Computed values

r2SCAN gives Al6LuMn6 (Imm2, no. 44) a largest atomic moment of 3.08 μB, a magnetisation of 0.00 T, a size of the spin polarisation at Fermi level of 0.00 % and a lead of parallel spins over the best other order of -160 meV per magnetic atom. r²SCAN+rVV10 gives CsSe3YZn (Cmcm, no. 63) a volume of 29.6 Å³/atom. As measured, CsSe3YZn (Cmcm) has a volume of 29.82 Å³/atom (153 K, diffraction). PBEsol predicts that Ge3Hf5 (P63/mcm, no. 193) has a bulk modulus of 143 GPa. r2SCAN gives a neutral Zn vacancy in Zn2GaO2N (Cmc21) (Zn-rich) a formation energy of 5.07 eV. r2SCAN predicts that a Cu2S2Se2SiZn(100) slab (C2, no. 5) has a surface energy of 0.43 J/m2. the study of a defect (r²SCAN, against HSE06's band edges) gives an As-for-Si substitution (AsSi) in 4H-CSi a defect's formation energy in mid-gap, under the growth that favours it of 1.70 eV and a defect's formation energy in mid-gap on its cheapest site, under the growth that favours it of 1.70 eV. r2SCAN predicts that Cu7Pu2 (Cmcm, no. 63) has a formation energy of -0.07 eV/atom. the study of a defect (r²SCAN, against HSE06's band edges, with one trapped carrier's self-interaction removed) gives the Na interstitial (Na_i) in monoclinic LaO4Ta (P21/c, no. 14) a defect's formation energy in mid-gap, under the growth that favours it of 0.12 eV and an interstitial's formation energy in mid-gap, from its element of -0.43 eV. r2SCAN predicts that Ac3Pt5 (P-62m, no. 189) has a net magnetic moment of 0.00 μB/atom. r²SCAN+rVV10 predicts that an AsCuGeTe(01-12) slab (R3m, no. 160) has a surface energy of 0.45 J/m2. r2SCAN gives Sc2Th (R-3m, no. 166) a formation energy of 0.03 eV/atom. r2SCAN gives the (11-22) surface of Hf3Pd3Al2 (P63/mcm) a work function of 4.09 eV.